DFT results

Task: estimate the DFT (PBE) result for the calcium carbide-II (010) surface (8.2 Å film).
Answer: ionization potential 5.3 eV

In experiments on CdF2 (Fm-3m), the ionisation energy is 11.7 eV (photoemission threshold, UPS).
Q: What does HSE06@PBE give for the fluorite cadmium fluoride (110) surface (7.5 Å film)?
A: The ionization potential is 9.0 eV.

Q: What does HSE06@PBE give for a 2D slab of 1T-tin diselenide (1 layer)?
A: The ionization potential is 6.4 eV.

Task: estimate the r2SCAN meta-GGA result for the (100) surface of Sr4MgZnN4 (Cmmm) (10.8 Å film).
Answer: ionization potential 3.2 eV

Q: What does DFT (PBEsol) give for the (001) surface of ScInN2 (I41/amd) (9.1 Å film)?
A: The ionization potential is 3.9 eV.

Q: What does DFT (PBEsol) give for the chalcopyrite copper gallium diselenide (110) surface (9.9 Å film)?
A: The ionization potential is 5.2 eV.

Task: estimate the DFT (PBE) result for the InAlN2 (11-20) surface (P3m1) (8.3 Å film).
Answer: ionization potential 5.3 eV

Q: What does HSE06@PBE give for the Mg2ZnSi3N6 (010) surface (Cm) (9.2 Å film)?
A: The ionization potential is 5.7 eV.

Experiment gives WS2 (R3m) an ionisation energy of 5.74 eV (film, 1 layer).
Q: What does HSE06@PBE give for a sheet of 3R-WS2 (R3m) (3 layers) (remark: doubtful)?
A: The ionization potential is 5.2 eV.

Q: What does HSE06@PBE give for a sheet of Re3S4Cl (P-1) (2 layers)?
A: The ionization potential is 7.1 eV.

Q: What does DFT (PBE) give for the Si2CGe (11-20) surface (R3m) (3.6 Å film)?
A: The ionization potential is 5.0 eV.

Experimentally, GaSb (F-43m) has an ionisation energy of 4.76 eV.
Task: estimate the WC result for the wurtzite gallium antimonide (10-10) surface (P63mc) (7.5 Å film).
Answer: ionization potential 4.6 eV

Q: What does HSE06 hybrid DFT give for the Ag2ZnSnO4 (010) surface (C2/m) (8.0 Å film) (remark: doubtful: the step to a band edge, which was taken from another method's bands, may not hold here)?
A: The ionization potential is 5.9 eV.

Task: estimate the WC result for the MgCd4Se3Te2 (11-20) surface (R3m) (8.8 Å film).
Answer: ionization potential 5.6 eV

Q: What does DFT (PBE) give for the (010) surface of GaAlB2N4 (Cm) (7.1 Å film)?
A: The ionization potential is 5.2 eV.

Q: What does PBE+D3 give for the sodium lanthanum oxide (110) surface (I41/amd) (10.2 Å film)?
A: The ionization potential is 3.4 eV.

Q: What does DFT-LDA give for the GaAlP2 (11-20) surface (P3m1) (9.6 Å film)?
A: The ionization potential is 5.6 eV.

Q: What does DFT-LDA give for a 2D slab of B2CSe (remark: doubtful)?
A: The ionization potential is 4.0 eV.

Q: What does HSE06 hybrid DFT give for a 2D slab of vanadium tetrafluoride?
A: The ionization potential is 10.0 eV.

Task: estimate the DFT (PBEsol) result for the In5P3Bi2 (100) surface (I-4m2) (8.8 Å film).
Answer: ionization potential 4.3 eV

Task: estimate the r2SCAN+rVV10 result for a sheet of BiNbC2 (R3m) (1 layer) (remark: doubtful).
Answer: ionization potential 6.0 eV

Task: estimate the DFT-LDA result for a 2D slab of In3AlGa2Se6 (remark: doubtful).
Answer: ionization potential 6.3 eV

Q: What does PW91 give for the Pb5Se3Te2 (100) surface (C2/m) (12.9 Å film)?
A: The ionization potential is 4.7 eV.

Q: What does DFT-LDA give for the (11-20) surface of Sc2OSSe (P63mc) (7.1 Å film)?
A: The ionization potential is 5.2 eV.

Task: estimate the DFT (PBE) result for the GaAlN2 (010) surface (Pmc21) (5.4 Å film).
Answer: ionization potential 5.8 eV

Q: What does DFT (PBEsol) give for the (11-20) surface of PbCdTe2 (R-3m) (6.6 Å film)?
A: The ionization potential is 4.6 eV.

Q: What does LAK give for the (100) surface of Ag2Se (Cmcm) (4.5 Å film)?
A: The ionization potential is 5.6 eV.

In experiments on SiO2 (amorphous), the ionisation energy is 9.4 eV.
Task: estimate the PBE0@PBE result for the (100) surface of stishovite (silica) (P42/mnm) (6.4 Å film).
Answer: ionization potential 10.5 eV

Task: estimate the DFT (PBEsol) result for the zirconium titanate (100) surface (Pmn21) (3.9 Å film).
Answer: ionization potential 7.6 eV

Q: What does DFT (PBE) give for the Al4GeO8 (001) surface (C2/m) (7.6 Å film)?
A: The ionization potential is 6.6 eV.

Task: estimate the DFT (PBE) result for the Mg2ZnO3 (100) surface (C2/m) (12.8 Å film).
Answer: ionization potential 5.2 eV

Q: What does DFT (PBEsol) give for the alpha-cadmium sulphate (100) surface (6.6 Å film)?
A: The ionization potential is 7.5 eV.